First-principles data

Compound & Space group & Case & Functional & Remark & Result & measured \\
\hline
trigonal GaIn2Se2S & No. 156 & at 1 GPa & HSE06+D3 & - & c-axis lattice parameter 24.39 angstrom & - \\
hexagonal Zr3O & No. 182 & +3% biaxial strain in the (11-20) plane & DFT (r2SCAN) & - & c-axis lattice parameter 5.353 angstrom; density ρ 6.524 g cm⁻³; mean nearest-neighbour distance 2.263 angstrom; shortest Zr–neighbor distance in the first coordination shell 2.244 angstrom; maximum distance from Zr to its first-shell neighbors 2.320 angstrom; relative change in the (11-20) interplanar spacing -3.333 % & Zr3O (P6322): a = 5.617, c = 5.185 Å (powder, doped, neutron diffraction) \\
rhombohedral AlBSb2 & No. 160 & +1.5% biaxial strain in the (10-10) plane & DFT (r2SCAN) & - & c-axis lattice parameter 41.02 angstrom; density ρ 4.816 g cm⁻³; mean nearest-neighbour distance 2.427 angstrom; shortest Sb–neighbor distance in the first coordination shell 2.299 angstrom; maximum distance from Sb to its first-shell neighbors 2.717 angstrom; relative change in the (10-10) interplanar spacing -0.775 % & - \\
tetragonal Ta4N5 & No. 87 & -3% uniaxial strain along [100] & DFT (r2SCAN) & - & c-axis lattice parameter 4.292 angstrom; density ρ 13.29 g cm⁻³; mean nearest-neighbour distance 2.094 angstrom; shortest Ta–neighbor distance in the first coordination shell 2.040 angstrom; maximum distance from Ta to its first-shell neighbors 2.206 angstrom; average strain perpendicular to the loading direction 0.636 % & unstrained Ta4N5 (tetragonal, I4/m): a = 6.84, c = 4.241 Å \\
trigonal MoZrHfS6 & No. 163 & - & r²SCAN+D3(BJ) & - & c-axis lattice parameter 11.60 angstrom & - \\
trigonal Ga2InN2Sb & No. 156 & - & r²SCAN+rVV10 & doubtful: two programs disagree under rev-vdW-DF2 & c-axis lattice parameter 11.73 angstrom & - \\
hexagonal Sn2GePb & No. 187 & +1.6% biaxial strain in the (10-10) plane & DFT (r2SCAN) & - & c-axis lattice parameter 15.31 angstrom; density ρ 6.280 g cm⁻³; mean nearest-neighbour distance 2.736 angstrom; shortest Pb–neighbor distance in the first coordination shell 2.872 angstrom; maximum distance from Pb to its first-shell neighbors 3.020 angstrom; relative change in the (10-10) interplanar spacing -1.169 % & - \\
AuHSe & P-1 & - & rev-vdW-DF2 & doubtful & c-axis lattice parameter 9.705 angstrom & - \\
bct Sn & I4/mmm & - & DFT (r2SCAN) & doubtful: two programs disagree under PBEsol & c-axis lattice parameter 4.358 angstrom & a = 3.182, c = 5.831 Å (diffraction) \\
tetragonal CoRhCaP2 & No. 119 & +1.5% biaxial strain in the (100) plane & DFT (PBEsol) & - & c-axis lattice parameter 9.692 angstrom; density ρ 5.931 g cm⁻³; mean nearest-neighbour distance 2.435 angstrom; shortest Ca–neighbor distance in the first coordination shell 3.000 angstrom; maximum distance from Ca to its first-shell neighbors 3.130 angstrom; relative change in the (100) interplanar spacing -0.930 % & - \\
RbYIn2Br6 & R3 & -1.6% biaxial strain in the (10-10) plane & hybrid DFT (HSE06) & - & c-axis lattice parameter 20.78 angstrom; density ρ 3.615 g cm⁻³; mean nearest-neighbour distance 2.944 angstrom; shortest In–neighbor distance in the first coordination shell 3.217 angstrom; maximum distance from In to its first-shell neighbors 3.531 angstrom & - \\
Hf4MnCu & P4/mmm & +0.5% uniaxial strain along [100] & DFT (PBEsol) & - & c-axis lattice parameter 10.65 angstrom; density ρ 12.99 g cm⁻³; mean nearest-neighbour distance 2.761 angstrom; shortest Cu–neighbor distance in the first coordination shell 2.813 angstrom; maximum distance from Cu to its first-shell neighbors 3.169 angstrom; average strain perpendicular to the loading direction -0.158 % & - \\
tetragonal VTaTi2N2 & No. 99 & -1.5% biaxial strain in the (100) plane & DFT (r2SCAN) & - & c-axis lattice parameter 7.361 angstrom; density ρ 8.382 g cm⁻³; mean nearest-neighbour distance 1.994 angstrom; shortest Ta–neighbor distance in the first coordination shell 2.074 angstrom; maximum distance from Ta to its first-shell neighbors 2.074 angstrom; relative change in the (100) interplanar spacing 1.383 % & - \\
tetragonal CoUP2 & No. 129 & +3% uniaxial strain along [001] & DFT (PBEsol) & doubtful & c-axis lattice parameter 9.353 angstrom & - \\
GeC & P63/mmc & -3.6% uniaxial strain along [0001] & r²SCAN+rVV10 & doubtful: two programs disagree under rev-vdW-DF2 & c-axis lattice parameter 6.947 angstrom & - \\
rhombohedral RhLa2 & No. 166 & - & DFT (PBEsol) & doubtful & c-axis lattice parameter 17.13 angstrom & - \\